Within GGA-PBEsol, EuPtGe$_{3}$ [I4mm] (+2.25% shear deformation between [100] and [001]) is found to have an average nearest-neighbor distance of 2.602 Å, a shortest Eu–X distance (X in the first shell) of 3.220 Å and a largest Eu–ligand distance in the first coordination shell of 3.511 Å.
Fe$_{6}$InSb [P4/mmm] was studied in GGA-PBEsol, where its wavenumber of the lowest-lying optical phonon at the Brillouin zone centre (negative if imaginary) equals 116.5 cm-1.
Within evGW@r2SCAN, CaAgAuSiTe$_{3}$Se [P1] is found to have a calculated bandgap of 2.3 eV.
Within r2SCAN+D3(BJ), C$_{10}$H$_{10}$F$_{6}$IN$_{2}$P [C2/m] (under biaxial strain of -1% in the (100) plane) is found to have a largest P–ligand distance in the first coordination shell of 1.619 Å.
Within LDA (VWN), Ru$_{5}$Co$_{3}$PtNi [P4mm] (with the lattice vectors of Fe$_{5}$Co$_{3}$PtNi) is found to have a density of electronic states g(E) within roughly 0.2 eV on either side of the Fermi level of 1.302 states/eV per atom, a spin polarisation near the Fermi level of -16.45 % and a maximum atom-resolved spin moment of 0.861 Bohr magnetons.
Within TASK, K$_{2}$Au$_{2}$HfTe$_{4}$ [C222] is found to have an onset of the high-absorption region (α ≥ 10/μm) of 2.151 eV, a reflectance (589 nm) of 29.38 %, a refractive index at a wavelength of 589 nm of 3.315, an optical extinction coefficient at a wavelength of 589 nm of 0.397, a refractive index at a wavelength of 193 nm of 2.059 and an optical extinction coefficient at a wavelength of 193 nm of 1.121.
Within r²SCAN, ordered HgS$_{0.6}$Se$_{0.2}$Te$_{0.2}$ [R3m] (with the lattice vectors of Pb$_{5}$S$_{3}$SeTe) is found to have a calculated bandgap of 0.0 eV.
Within r²SCAN, KCoF$_{3}$ [P4/mmm] (+1.5% uniaxial deformation along [001], cell otherwise fixed) is found to have a density of electronic states g(E) within roughly 0.4 eV on either side of the Fermi level of 0.694 states/eV per atom, a maximum atom-resolved spin moment of 2.734 Bohr magnetons, a strain energy per atom of 0.836 meV atom⁻¹ and a σ (uniaxial, tension positive) of 2.331 GPa. Experiment gives unstrained KCoF3 (P4/mmm) an ordered moment of 3.33 μB (powder, for Co, neutron diffraction).
MnPt$_{4}$Co$_{5}$ [P4/m] was studied in PBEsol+SOC, where its calculated bandgap equals 0.0 eV.
Within MACE-MPA-0 (machine-learned potential), TaNb$_{11}$ [Immm] is found to have an E$_{f}$ of 0.0 eV per atom.
Within MACE-MPA-0 (machine-learned potential), Sc$_{4}$RuCo$_{2}$Zn [R$\bar{3}$m] is found to have an elastic stiffness constant C$_{44}$ of 60.01 GPa, a polycrystalline Poisson's ratio ν (Hill average) of 0.294, a longitudinal wave speed c$_{L}$ in a polycrystal of 5.492 km s⁻¹, an aggregate shear-wave velocity V$_{S}$ of 2.966 km s⁻¹ and an elastic Debye temperature θ$_{D}$ of 387.8 K.
Within optB88-vdW, phenanthrene (C$_{14}$H$_{10}$) (at p = 1.5 GPa) is found to have a volume of 8 Å3/atom. Measurements on C14H10 (P21) at ambient pressure find a volume of 10.09 Å³/atom (diffraction).